Task: estimate the MACE-MPA-0 (machine-learned potential) result for TaRuCo in P63/mmc (+3% uniaxial strain along [0001]).
Answer: mean atomic volume 14.3 Å3/atom

Task: estimate the HSE06 result for trigonal antimony sesquioxide in P31c, #159.
Answer: mean atomic volume 17.2 Å3/atom
Measurements on Sb2O3 (Fd-3m) find a volume of 17.34 Å³/atom (diffraction).

Q: What does PBEsol give for cubic trimanganese silicide in Pm3̄n, #223?
A: The DOS within ~0.4 eV of EF is 1.404 states/eV per atom, the spin polarisation of the electronic states near the Fermi level is 25.76 % and the maximum spin magnetic moment on a single atom is 0.540 μ_B.
Experimentally, Mn3Si (DO3, Fm-3m) has an ordered moment of 1.72 μB (for Mn, B site).

Q: What does r2SCAN give for monoclinic ordered Ba₀.₅Ca₀.₅Ag₂S₂ in C2/m, #12?
A: The lowest zone-center optical phonon frequency (negative if imaginary) is 37.24 cm^-1.